First-principles data

1. intermetallic Hf2ZrGa3 in Cmmm, No. 65: r²SCAN volume 18.3 Å³/atom
2. Ti2NbGeSi5 in C2: LDA volume 14.1 Å³/atom
3. intermetallic TiMo3 in Fm-3m, No. 225: HSE06 volume 15.3 Å³/atom
4. intermetallic Ti4Cd3 in P6/mmm, No. 191: SevenNet-0 (machine-learned potential) volume 18.8 Å³/atom
5. sodium calcium lead bromide Na2CaPbBr6 in R3, No. 146: vdW-DF volume 34.6 Å³/atom
6. Hf3MoCN3 in Amm2, No. 38: HISS+SOC volume 11.3 Å³/atom
7. intermetallic V2Cr3 in I4/mmm, No. 139: MS0 volume 11.9 Å³/atom
8. Mo4B2SnGe in P-6m2: SCAN volume 14.1 Å³/atom
9. platinum mercury fluoride PtHgF6 in R-3, No. 148: r²SCAN volume 14.1 Å³/atom
10. zirconium niobium ruthenium nitride Zr2NbRuN4 in Pmm2, No. 25: r²SCAN volume 11.6 Å³/atom
11. barium titanium phosphide BaTiP2 in R-3m, No. 166: HSE06 volume 22.5 Å³/atom
12. intermetallic Ti2Ag in I4/mmm, No. 139, -0.5% uniaxial deformation along [001]: GGA-PBEsol volume 16.6 Å³/atom
13. potassium rubidium beryllium phosphide K3RbBeP2 in R3m, No. 160: LDA volume 30.4 Å³/atom
14. titanium niobium aluminum carbide Ti5NbAl2C4 in P3m1, No. 156: r2SCAN+SOC volume 12.8 Å³/atom
15. orthorhombic potassium niobate: r2SCAN+D3(BJ) volume 12.9 Å³/atom [measured: volume 12.94 Å³/atom (diffraction)]
16. strontium palladium oxide SrPdO3 in P6_322, No. 182: SevenNet-l3i5 (machine-learned potential) volume 16.0 Å³/atom